Task: estimate the r2SCAN result for Na substituting for Sr in scheelite-type SrMoO4 [I41/a] (1 in 8).
Answer: lattice constant a 5.406 Å, lattice constant c 11.92 Å, mean distance from the doped site to its 8 nearest neighbours 2.595 Å and change in volume per atom -0.732 %

Q: What does r2SCAN give for iron at the cobalt position (Fe_Co) (next to 9 Co and 3 Ni) in Co-Pd-Ni compound Co3PdNi [R3m] (4.76% Fe)?
A: The density of states within about 0.4 eV of the Fermi level is 0.919 states/eV per atom, the spin polarisation near the Fermi level is -68.23 % and the largest spin moment on one atom is 3.124 μB.

Q: What does r2SCAN give for Cu3SbSe4 [Pmm2]?
A: The lattice constant a is 3.998 Å, the lattice constant b is 8.109 Å, the lattice constant c is 5.641 Å, the density is 5.705 g/cm³, the mean distance to the nearest neighbour is 2.415 Å and the mean distance from Sb to its 4 nearest neighbours is 2.698 Å.
Experimentally, Cu3SbSe4 (permingeatite, I-42m) has a density of 5.82 g/cm³ (calculated from X-ray cell).

Q: What does PBEsol give for the (100) surface of Sc2Cr2CSi2 [C2/m] (12.7 Å film)?
A: The surface energy is 2.8 J/m2.

Q: What does r2SCAN give for a neutral niobium monovacancy (V_Nb) in AlNbO4 (aluminum niobium oxide) [F-43m] (24-atom cell)?
A: The mean outward shift of the defect site's first shell of neighbours is -0.063 Å and the largest shift of a host atom is 0.063 Å.

Q: What does r2SCAN give for SrLaIr2Ge4 (strontium lanthanum iridium germanide) [Amm2]?
A: The formation energy is -0.8 eV/atom.

Task: estimate the HSE06 result for chalcopyrite MgSiAs2.
Answer: theoretical widest gap near the Fermi level 1.832 eV and theoretical gap between filled and empty levels 1.832 eV
Experimentally, MgSiAs2 (I-42d) has a band gap of 1.83 eV.

Q: What does LDA give for Rb2KTaNb2O9 [P3m1]?
A: The volume is 13 Å³/atom.

Task: estimate the MACE-MPA-0 (machine-learned potential) result for HZn2BO4 [P21].
Answer: bulk modulus 28 GPa

Q: What does HSE06 give for Sr8BiSb3O2 [Amm2] (remark: doubtful: a reported test of magnetic order or of stability may not show what is said of it)?
A: The theoretical band gap is 1.6 eV.

Task: estimate the PBEsol result for Cd5OS4 [I-4m2] (remark: without LO-TO splitting).
Answer: highest zone-center phonon frequency 360 cm-1

Q: What does r²SCAN+rVV10 give for tungsten at the molybdenum position (W_Mo) (site 1 of 2) in alpha-NiMoO4 (25% W)?
A: The net spin moment of the cell is 8 μB and the largest spin moment on one atom is 1.662 μB.

Task: estimate the HSE06 result for neutral antisite sulfur on the tellurium sublattice (S_Te) (site 2 of 5) in Cd5ZnSTe5 [P3m1] (36-atom cell, from the pure elements) (remark: doubtful: it includes the strain energy of another functional's geometry).
Answer: formation energy 0.0 eV

Q: What does PBEsol give for germanium at the bismuth position (Ge_Bi) (6-fold site) in SrBi2TiO6 (strontium bismuth titanium oxide) [R3] (1 in 6)?
A: The theoretical gap between filled and empty levels is 0.031 eV.

Q: What does TASK give for TaVMo2O11 (tantalum vanadium molybdenum oxide) [R3m]?
A: The mean electron effective mass is 0.95 m_e.

Q: What does r2SCAN give for a (001) slab of Mn-Au-Sn compound MnAu2Sn6 [Immm] (14.3 Å film) (remark: doubtful)?
A: The work function is 4.5 eV.

Q: What does PBEsol give for a neutral sulfur monovacancy (V_S) (site 2 of 3) in Zn6S5Se [C2] (36-atom cell, from the pure elements)?
A: The formation energy is 3.7 eV.

Q: What does vdW-DF give for a (110) slab of PdNi3B2 (palladium nickel boride) [Fmm2] (7.5 Å film) (remark: doubtful: it includes the strain energy of another functional's geometry)?
A: The surface energy is 1.5 J/m2.

Q: What does HSE06 give for the Nb-Mo-Cr compound NbMo4Cr [P4/mmm]?
A: The theoretical band gap is 0.0 eV.

Q: What does MACE-MPA-0 (machine-learned potential) give for the (11-20) surface of SrAl2As2 [P63/mmc] (4.0 Å film)?
A: The surface energy is 0.6 J/m2.

Q: What does BEEF-vdW give for the (110) surface of NbCu2 [I4/mmm] (9.6 Å film)?
A: The work function is 4.4 eV.

Q: What does r2SCAN give for a neutral titanium monovacancy (V_Ti) in HfTiAsP [P63mc] (32-atom cell)?
A: The density of states within about 0.4 eV of the Fermi level is 0.408 states/eV per atom.

Task: estimate the r²SCAN+rVV10 result for B2 FeAl.
Answer: density of states within about 0.4 eV of the Fermi level 1.027 states/eV per atom, spin polarisation near the Fermi level -79.07 % and largest spin moment on one atom 0.871 μB
Experiment gives it an ordered moment of 0 μB (for Fe).

Q: What does PBEsol give for a neutral carbon monovacancy (V_C) (next to 3 Mo and 3 Ta) in Ta3MoC2 (tantalum molybdenum carbide) [P3m1] (24-atom cell, from the pure elements)?
A: The formation energy is 2.7 eV.